At the r2SCAN meta-GGA level, V₂Mo (space group Fd3̄m, No. 227) shows a volume of 14 Å³/atom.
According to r2SCAN meta-GGA, GaPtZr (space group P6₃/mmc, No. 194) (+1.5% strain applied along the [112̄0] axis) has a volume of 17 Å³/atom.
At the MACE-MPA-0 (machine-learned potential) level, Mg3Zn3S2Te4 (space group P3m1) shows a volume of 29 Å³/atom.
At the MS0 level, Sn₂GeSi₅ (space group Cmm2, No. 35) shows a volume of 24 Å³/atom.
At the DFT (PBEsol) level, beta-digallium triselenide (space group Cc, No. 9) ((010)-plane biaxial strain: +1.5%) shows a volume of 25 Å³/atom. Measurements on unstrained Ga2Se3 (Cc) find a volume of 24.56 Å³/atom (diffraction).
At the DFT-LDA level, Mg5ZnTe6 (space group P-31m) shows a volume of 25 Å³/atom.
At the vdW-DF3-opt2 level, Ge₂As₂O (space group Cmc2₁, No. 36) shows a volume of 21 Å³/atom.
According to SCAN+rVV10, SnNiPtLa (space group R3m, No. 160) has a volume of 21 Å³/atom.
According to DFT (PBEsol), Pd₃AuW₂ (space group Pmm2, No. 25) (+2.4% strain applied along the [001] axis) has a volume of 15 Å³/atom.
According to DFT (PBEsol), Ga₅In₃Sb₈ (space group I4̄m2, No. 119) has a volume of 31 Å³/atom.
According to rVV10, α-carbon monoxide (at 0.5 GPa) (remark: doubtful: two programs disagree under rVV10) has a volume of 18 Å³/atom.
According to AM05, antiperovskite Ca3NBi (space group Pm-3m) (at 0.5 GPa) has a volume of 23 Å³/atom. When Ca3NBi (Pm-3m) at ambient pressure is measured, the volume is 23.36 Å³/atom (diffraction).